Computed values

SnO (Pmn21), uniaxial strain ε = +1% along [001] / PBEsol+D3(BJ) (remark: doubtful: it relaxed to a cell whose proportions differ from the given one's by over 8%) / lowest optical-branch frequency at the BZ center (negative for an imaginary mode): 84.74 cm-1
PtIn2 (Fm-3m), -2% biaxial strain in the (001) plane / PET-OMat-S (machine-learned potential) (remark: without LO-TO splitting) / highest phonon wavenumber at q = 0 (without LO–TO splitting): 138 cm-1
InTe (P63/mmc) / PET-MAD-S 1.6+D3(BJ) (machine-learned potential) (remark: without LO-TO splitting) / highest phonon wavenumber at q = 0 (without LO–TO splitting): 208 cm-1
Fe (I4/mmm), biaxial ε∥ = -3.6%, (110) plane / DFT-PBE / atomic volume: 10 Å³/atom; vs experiment: unstrained Fe (Im-3m): volume 11.84 Å³/atom (diffraction)
RuHfCa2O6 (C2/m) / SevenNet-0 (machine-learned potential) (remark: without LO-TO splitting) / highest phonon wavenumber at q = 0 (without LO–TO splitting): 738 cm-1
tetragonal ZrO2, uniaxial strain ε = -1.5% along [110] / rigid-ion Morse (force field) (remark: doubtful) / atomic volume: 11 Å³/atom; vs experiment: unstrained ZrO2 (P42/nmc): volume 11.13 Å³/atom (diffraction)
cubic Laves phase LaAl2 (Fd-3m) / DFT (LDA) / density of states N(E) averaged over approximately EF ± 0.2 eV: 0.638 states/eV per atom / polycrystalline shear modulus in the Voigt-Reuss-Hill approximation: 49.28 GPa / E_VRH: 120.6 GPa / elastic modulus C11: 149.6 GPa / elastic modulus C12: 34.20 GPa / elastic modulus C44: 44.36 GPa; vs experiment: C11 144 GPa
Na2CO3 (C2/m) / DFT-r2SCAN / atomic volume: 11 Å³/atom; vs experiment: volume 11.56 Å³/atom (295 K, diffraction)
SnNbTe4, two-dimensional (2D) nanosheet / WC / density of states N(E) averaged over approximately EF ± 0.2 eV: 0.347 states/eV per atom
α′-InAg3 / DFT-PBEsol / lowest optical-branch frequency at the BZ center (negative for an imaginary mode): 97.31 cm-1
Ga3P2Sb (P3m1) / DFT (LDA) (remark: doubtful) / elastic modulus C44: 37.33 GPa / Poisson's ratio νH in the Hill approximation: 0.256 / empirical-model Hv: 6.451 GPa / longitudinal wave speed cL in a polycrystal: 5.159 km s⁻¹ / aggregate shear-wave velocity VS: 2.955 km s⁻¹ / elastic-constant Debye temperature TD: 347.6 K
Ge2SnSiO8 (Pm), +1% biaxial strain in the (001) plane, other dimensions held / PET-OMat-S+D3(BJ) (machine-learned potential) / strain energy per atom: 3.211 meV atom⁻¹ / average in-plane stress (σxx + σyy)/2 (tensile > 0): 5.155 GPa